Computed values

| Compound | Symmetry | Case | Theory | Mean atomic volume [Å³ per atom] | experimental value |
|---|---|---|---|---|---|
| CaAg2SiS4 | I222 | - | r²SCAN | 21.2 | - |
| SO3 | P21/c | biaxially strained by +1.5% in the (001) plane | HSE06+D3(BJ) | 13.6 | unstrained SO3 (P21/c): volume 13.78 Å³/atom (diffraction) |
| GaSi2HS | P3m1 | - | r2SCAN+rVV10 | 19.2 | - |
| Hf6Mo3TlIn2 | Cmmm | - | GGA-PBEsol | 19.5 | - |